First-principles data

| compound | symmetry | system | method | calculated bandgap energy [eV] | experimental value |
|---|---|---|---|---|---|
| CuPt-ordered InGaP2 | R3m, #160 | +3% biaxial strain in the (10-10) plane | DFT-LDA | 0.16 | unstrained Ga0.5In0.5P (CuPt-ordered, R3m): band gap = 1.85 eV (298 K, ordered alloy, smallest gap observed) |
| strontium tin fluoride SrSnF6 | P312, #149 | +5.4% shear strain between [11-20] and [1-100] | DFT-LDA | 5.44 | - |
| rubidium gold sulfide RbAuS | Cmcm, #63 | - | vdW-DF3-opt2 | 1.93 | - |
| lithium strontium osmium oxide Li2SrOsO6 | Fm-3m, #225 | - | DD-RSH-CAM | 2.50 | - |
| CuNiSb | F-43m | - | MS2 | 0.00 | - |
| Zn4PbGeO8 | F-43m | - | HSE | 1.81 | - |
| AcCuTeO6 | P312 | +1.2% shear strain between [11-20] and [0001] | GGA-PBEsol | 0.37 | - |
| calcium peroxide | Pna21, #33 | - | r²SCAN+D3(BJ)-ATM | 4.23 | - |
| MgZn3O2S2 | Pmm2 | - | HSE | 2.37 | - |
| dicalcium cuprate | Immm, #71 | +1.5% uniaxial strain along [001] | GGA-PBEsol | 0.00 | unstrained Ca2CuO3 (Immm): band gap = 1.7 eV (electron spectroscopy) |
| Rb2La2SSe3 | P3m1, #156 | - | HSE | 3.11 | - |
| CsGaSbH | P3m1, #156 | - | PBE0-1/3 | 2.47 | - |
| ZrGe2O6 | P-31m | - | HSE | 5.35 | - |
| Ba4SeTe3 | Cmmm, #65 | on the lattice of Pb4SeTe3 | HISS | 1.86 | - |
| ScInAl2N4 | P-4m2 | +2.4% biaxial strain in the (100) plane, other dimensions held | DSH | 3.03 | - |
| Nb3CON | Imm2, #44 | - | DFT-LDA | 0.00 | - |